MoReS<sub>2</sub>Se<sub>2</sub> (Pm) by PBE+D3(BJ) → cell volume per atom 18.5 Å³/atom
GeSi<sub>2</sub> (Imma) by SevenNet-l3i5 (machine-learned potential) → cell volume per atom 21.5 Å³/atom
BaO<sub>3</sub>Ti (Amm2), -2.4% biaxial strain in the (001) plane by DFT-PBE → cell volume per atom 13.2 Å³/atom; vs experimental value: unstrained BaO3Ti (Amm2): volume 12.85 Å³/atom (diffraction)
ClCsI<sub>2</sub>Sn (Pmmm) by DFT-PBE → cell volume per atom 43.9 Å³/atom
Na3As-type Li<sub>3</sub>P by CHGNet 0.3.0 (machine-learned potential) → cell volume per atom 14.9 Å³/atom; vs experimental value: volume 14.63 Å³/atom (167 K, diffraction)
S<sub>2</sub>Se<sub>2</sub>TaW (P-6m2) by rev-vdW-DF2 → cell volume per atom 20.2 Å³/atom
MoTe<sub>4</sub>W (Pm), -3% biaxial strain in the (001) plane by PBE+D3(BJ) → cell volume per atom 24.1 Å³/atom
33R-CSi (R3m), +3% uniaxial strain along [11-20] by DFT-r2SCAN → cell volume per atom 10.5 Å³/atom; vs experimental value: unstrained CSi (P3m1): volume 10.33 Å³/atom (diffraction)
BiPZn<sub>3</sub> (Pmm2) by DFT-PBEsol → cell volume per atom 21.6 Å³/atom
CaCoNbO<sub>5</sub> (C2/c) by PBE+U → cell volume per atom 13.4 Å³/atom
AgO<sub>3</sub>Ru (Fd-3m), +1% uniaxial strain along [111] by DFT (LDA) → cell volume per atom 12.1 Å³/atom
BiCuOSe (P4/nmm), at 7.5 GPa by DFT (LDA) → cell volume per atom 15.6 Å³/atom
As<sub>4</sub>Nb<sub>2</sub>P<sub>3</sub>SbTa<sub>2</sub> (Cm), -1% biaxial strain in the (010) plane by SevenNet-l3i5 (machine-learned potential) → cell volume per atom 17.8 Å³/atom
BiO<sub>6</sub>Pb<sub>2</sub>Ta (Pmm2) by rev-vdW-DF2 → cell volume per atom 17.0 Å³/atom
MgO (P4/mmm) by DFT (LDA) (remark: doubtful: it relaxed to a cell whose proportions differ from the given one's by over 8%) → cell volume per atom 14.5 Å³/atom; vs experimental value: MgO (Fm-3m): volume 9.33 Å³/atom (diffraction)
AgGaS<sub>2</sub> (Amm2) by PET-MAD-S 1.6 (machine-learned potential) → cell volume per atom 19.5 Å³/atom; vs experimental value: AgGaS2 (I-42d): volume 21.15 Å³/atom (diffraction)